LiAuAl intermetallic [P-6m2] | r²SCAN | magnetic moment: 0.0 Bohr magnetons per atom
lithium gallium tin selenide LiGaSnSe4 [I-4] | an optimally tuned hybrid (PBE-based) | tuned short-range Fock exchange fraction α: 31.8 % | mean-square spread of the Wannier orbital chosen for optimal tuning: 2.32 Å²
Sc2SiSe [I41/amd] | r2SCAN+rVV10 | crystallographic density Dx: 4.02 g cm⁻³ | E_compound − E_competing phases: 55 meV/atom | E_coh: 5.33 eV per atom | N(EF): 0.16 per eV per atom
ordered Ge0.75Si0.25O2 [P3221], Cu in an interstitial position | the study of a defect (r2SCAN, against HSE06's band edges, with one trapped carrier's self-interaction removed) | energy of formation of the defect with the Fermi energy at the gap centre, in the growth limit that favours it: 0.78 eV | energy to form the interstitial from its elemental reservoir at a mid-gap Fermi level: 0.78 eV
monoclinic double perovskite Sr2CaMoO6 | HSE06 | calculated Eg^dir: 3.92 eV | calculated E_gap with SO coupling: 3.87 eV | crystallographic density Dx: 4.92 g cm⁻³ | E_compound − E_competing phases: -14 meV/atom [experiment: band gap = 2.7 eV (powder, diffuse reflectance)]
bismuth aluminum selenide BiAlSe3 [Ama2], (0 1 0) face | r2SCAN+rVV10 | surface formation energy: 0.1 J/m²
L12 LaPd3 [Pm-3m] | r2SCAN with the RPA's correction | mean energy of a vacancy set including the random-phase approximation correction: 1.66 eV
lanthanum zinc silicide La3ZnSi3 [Cmcm], (0 1 0) face | r²SCAN (remark: on (010), C next to La, H to La and Si) | dissociative adsorption barrier of gas-phase CH4 (r2SCAN): 0.598 eV | r2SCAN activation energy for dissociation of adsorbed CH4: 0.78 eV | transition-state (TS) energy for CH4 splitting at the r2SCAN level: 0.60 eV | r2SCAN energy of CH4 fragments coadsorbed on neighboring sites: -0.09 eV
lanthanum copper nickel oxide LaCu3Ni4O12 [Im-3], (1 1 0) face, slab: large | learned potential, on a structure that it relaxed and DFT didn't | adsorption energy of H2O predicted by a machine-learned interatomic potential on its own optimized structure, with no DFT optimization: -1.19 eV | adsorption energy of NH3 predicted by a machine-learned interatomic potential on its own optimized structure, with no DFT optimization: -1.36 eV | adsorption energy of H2O relative to that of NH3 from a machine-learned interatomic potential (geometry optimized with the potential, not with DFT): 0.17 eV
Al4TiO8 [C2/m], (20-1) surface | r²SCAN | valence band maximum below the vacuum level: 8.4 eV
tantalum silicide Ta3Si2 [P4/mbm] | r²SCAN | cell volume per atom: 16 Å3/atom
HfTaV4 [P4/mmm], (110) surface, slab: large | BEEF-vdW, on RPBE's structures | E_ads of CO (BEEF-vdW): -3.05 eV
K3Tb(PO4)2 [P-3m1] | r²SCAN (remark: 4f moments left out) | magnetic moment: 0.0 Bohr magnetons per atom
NaAg5In7 [Imm2] | r²SCAN | crystallographic density Dx: 7.94 g cm⁻³ | E_compound − E_competing phases: 21 meV/atom | E_coh: 2.56 eV per atom | N(EF): 0.30 per eV per atom
Cu3Ga [Pmmn], (021) surface | r²SCAN | surface formation energy: 1.2 J/m²
Rb2GeS3 [C2/m] | HSE06+D3 | ΔHf: -1.1 eV per atom
alpha-GeSe | rev-vdW-DF2 | magnetic moment: 0.0 Bohr magnetons per atom
ZnNi8Co3(PO4)8 [P1] | r2SCAN+U | shear elastic modulus: 56 GPa | elastic modulus: 143 GPa
nickel palladium silicide Ni3PdSi4 [P21/m] | r²SCAN | ΔHf: -0.5 eV per atom
Sc2O [I41/amd], (001) surface | RPBE | RPBE ΔE_ads(*C): -0.47 eV
lanthanum aluminum germanide La2Al2Ge [Cmcm] | r²SCAN | cell volume per atom: 26 Å3/atom
barium aluminum silicide BaAl3Si [I4mm] | r²SCAN | compression modulus: 58 GPa
Sc3GeSe2(0 0 1) slab [Immm] | r2SCAN+rVV10 | surface formation energy: 1.1 J/m²
neodymium aluminum germanide Nd2Al3Ge [Pmm2] | r2SCAN+rVV10 | degree of elongation of the equilibrium particle shape: 1.02 | flatness of the equilibrium crystal shape: 1.041 | Wulff-shape surface energy Σγ_hkl A_hkl/ΣA_hkl: 1.31 J/m² | 5 nm particle formation energy: -0.424 eV per atom | sphericity Ψ of the equilibrium particle shape: 0.94
lanthanum magnesium oxide La2MgO4 [Cmce], (1 0 0) face | r²SCAN | surface formation energy: 1.1 J/m²
iridium arsenide IrAs3 [Im-3], (3 0 1) face | r²SCAN (remark: may be polar) | surface formation energy: 1.4 J/m²
silver zinc indium telluride AgZnInTe3 [C2221] | r2SCAN+rVV10 | compression modulus: 47 GPa
Sr2CuInO3S [P4/nmm] | PBEsol | magnetic moment: 0.0 Bohr magnetons per atom
Li3Ca3In8 [Immm] | r2SCAN+rVV10 | Wulff-shape surface energy Σγ_hkl A_hkl/ΣA_hkl: 0.845 J/m² | proportion of the equilibrium particle surface occupied by the dominant facet type: 26 % | flatness of the equilibrium crystal shape: 1.03 | degree of elongation of the equilibrium particle shape: 1.06 | sphericity Ψ of the equilibrium particle shape: 0.96 | 5 nm particle formation energy: -0.289 eV per atom
Rb2GeTe3O12 [R-3m] | r²SCAN | crystallographic density Dx: 5.43 g cm⁻³ | E_compound − E_competing phases: -74 meV/atom | E_coh: 4.00 eV per atom
yttrium sulfide Y10S19 [P42/n] | r2SCAN+rVV10 | crystallographic density Dx: 4.24 g cm⁻³ | E_compound − E_competing phases: -10 meV/atom | E_coh: 5.63 eV per atom
uranium molybdenum oxide UMoO5 [Pcca] | r2SCAN+U | cell volume per atom: 14 Å3/atom [experiment: volume = 13.80 Å³/atom (293 K, diffraction)]